Computed values

Crystal  Space group  System  Theory  Remark  Result  measured
CrFeF6  R-3  -  LAK  not the ground state; doubtful: it includes the strain energy of another functional's geometry  enthalpy of mixing ΔH_mix from the R-3c end members CrF3 and FeF3 -6.371 meV/atom  -
KCd2AlSe4  I-4  at 2 GPa  DFT-LDA  -  atomic volume 27.3 Å³ per atom  -
CGe7  P3m1, no. 156  -  PET-MAD-S 1.6 (machine-learned potential)  -  lowest ω_opt(Γ) (< 0 if imaginary) 53.51 cm-1  -
theta-Al2O3  -  -  HSE06 hybrid DFT  -  calculated smallest direct gap 6.876 eV  Al2O3 (R-3c): band gap 9.0 eV
TiW6Ga  Amm2, no. 38  -  optB88-vdW  -  formation energy per atom 0.03 eV atom⁻¹  -
TaHfC2  R3m  -  DFT (PBEsol)  -  calculated Eg 0.00 eV  -
La2NiGaC  P4/mmm, no. 123  -  r²SCAN+rVV10  -  atomic volume 21.1 Å³ per atom  -
HfZr2Pt3Sn3  Amm2, no. 38  in the HfZr2Pt3Zn3 lattice  BEEF-vdW  -  electronic DOS in a window of about ±0.2 eV centered on the Fermi energy 0.714 states/eV per atom  -